First-principles data

When wurtzite gallium mononitride (r2SCAN-optimized structure) is calculated with r2SCAN with independent particles and HSE06's gap, where absorption reaches 1 per μm, the computed Eg,opt is 3.22 eV. Experiment gives it a band gap of 3.44 eV (direct). When In1 La4 S9 Sb1 (P4₁2₁2, tetragonal) is calculated with PBE, the a-axis length is 10.388 angstrom and the cell length c is 28.449 angstrom. In the lab, In1 La4 S9 Sb1 (P41212) shows a = 10.273, c = 28.312 Å (293 K, diffraction). We ran PBE on strontium (Sr) (Fm-3m, cubic) and found that its C33 is 14.2 GPa, its C44 is 12.6 GPa and its C66 is 12.6 GPa. Measurements on it find a C44 of 9.9 GPa (from measured phonon spectra). We ran r2SCAN+D3 on full-Heusler Pd₂HfGa and found that its a-axis length is 6.343 angstrom.